crystal & symmetry & system & theory & remark & result & measured \\
\hline
Zn3Sb6Se2S & Cm & - & B3LYP & - & computed band-gap energy 1.10 eV & - \\
B20 MnSi & - & - & LDA & doubtful & volume 10.9 Å^3/atom & volume = 11.84 Å³/atom (diffraction) \\
intermetallic Pt$_{6}$CdAg$_{3}$ & Pm & +0.75% biaxial strain parallel to (010) & HSE12s & - & computed band-gap energy 0.00 eV & - \\
Rb$_{2}$CuAgZn$_{2}$Se$_{4}$ & C2/m & ε_[100] = -0.8%, uniaxial & MACE-MPA-0+D3(BJ) (machine-learned potential) & - & strain energy 0.182 meV atom⁻¹; uniaxial stress σ (positive in tension) -0.280 GPa & - \\